Calculated properties

| Compound | Space group | Case | Method | Result | measured |
|---|---|---|---|---|---|
| Ge3Si4 | Cm | neutral Si vacancy (site 5 of 8), 42-atom cell | DFT (PBEsol) | theoretical ε(lowest unoccupied) − ε(highest occupied) 0.000 eV | - |
| vacancy-ordered double perovskite cesium chlorostannate | Fm-3m | - | DFT (PBEsol) | theoretical VBM–CBM gap 2.61 eV | optical gap 4.39 eV (powder, UV-vis absorption edge) |
| CaO9Sr2Ta3 | P4/mmm | neutral Ta-site vacancy (V_{Ta}) (site 1 of 2), 30-atom cell, chemical potentials of the pure elements | DFT (PBEsol) | formation energy 1.42 eV | - |
| cubic aluminum monophosphide | - | In substituting for Al (In_{Al}), 1 in every 16 substituted | DFT-LDA | theoretical largest E_g near the Fermi energy 1.511 eV; theoretical ε(lowest unoccupied) − ε(highest occupied) 1.511 eV | undoped AlP (F-43m): band gap 2.5 eV (4 K, excitonic edge of the indirect gap) |